| Crystal | Symmetry | System | Theory | Remark | Result | measured |
|---|---|---|---|---|---|---|
| orthorhombic K | Cmcm, #63 | lattice constants ordered as a < b < c | DFT (PBEsol) | in the main functional it relaxed into a higher symmetry | lattice constant a 4.653 Å; b lattice parameter 8.057 Å; c 15.186 Å | - |
| anatase TiO2 with 1 Ba for Ti and 2 F for O in 8 formula units | - | lowest arrangement found, stress-free, space group P-42m, the ideal anatase cell's axes a ≤ b | r2SCAN+rVV10 | not checked against measurements | lattice constant a 3.798 Å; b-axis lattice constant 3.798 Å; c 10.672 Å; cell volume divided by the number of formula units 38.49 Å3 | - |
| cubic Mg3Ni2Ga | Fd-3m, #227 | - | DFT (r2SCAN) | - | lattice constant a 11.413 Å | a = 11.489 Å (293 K, diffraction) |
| hexagonal SrHg2 | P6/mmm, #191 | - | DFT (r2SCAN) | the lattice has imaginary phonons at 295 K in one or more functionals | lattice constant a 5.033 Å; c 3.919 Å | a = 4.929, c = 3.869 Å (AlB2 type) |
| wz-AlN:Ca,Zr with 16.7% Ca and 16.7% Zr as percentages of all cation sites | - | film orientation (0001), +1% biaxial strain, Al32Ca8Zr8N48 simulation cell, one quasi-random structure | DFT (PBEsol) | not checked against measurements | a 3.343 Å; lattice parameter c 5.077 Å | - |
| Si-doped rutile TiO2 (1 Si replacing Ti in 8 formula units) | - | P1 phase, epitaxially strained in the (101) plane to match SnO2, axes of the ideal rutile parent cell | DFT (LDA) | not checked against measurements | lattice constant a 4.731 Å; b-axis lattice constant 4.724 Å; c 2.859 Å; cell volume divided by the number of formula units 31.87 Å3; max. cell-angle deviation from 90° 4.1 degrees | - |
| polar orthorhombic (Pca21) HfO2 with Mg on 3.12% of the cation sites and compensating vacancies on 1.56% of the O sites | - | (001) film at +1% biaxial strain, one quasi-random Hf31MgO63 cell | r2SCAN+rVV10 | not checked against measurements | a 5.275 Å; b lattice parameter 5.065 Å; lattice parameter c 5.025 Å | - |
| wurtzite Al0.75Sc0.25N with Ga on 8.33% of the cation sites | - | (0001) film at -3% biaxial strain, one quasi-random Al32Sc12Ga4N48 cell | DFT (r2SCAN) | not checked against measurements | a 3.130 Å; lattice parameter c 5.175 Å | - |